Calculated properties

DFT (LDA) predicts that Al1 As1 In2 P2 (I-4m2, No. 119) ((001) plane strained biaxially by -0.8%) has a mean atomic volume of 24 Å³/atom. EAM (force field) predicts that Ni1 Ta1 (P4/nmm, No. 129) ((001) plane strained biaxially by +0.75%) has a mean atomic volume of 14 Å³/atom. WC gives NiAs-type PtSn ((11-20) plane strained biaxially by -0.8%) a mean atomic volume of 20 Å³/atom. In the lab, unstrained PtSn (P63/mmc) shows a volume of 19.81 Å³/atom (diffraction). PBEsol+D3(BJ) predicts that delafossite silver indium oxide (R-3m, No. 166) ((11-20) plane strained biaxially by +1.6%) has a mean atomic volume of 15 Å³/atom. In the lab, unstrained AgInO2 (R-3m) shows a volume of 14.63 Å³/atom (diffraction).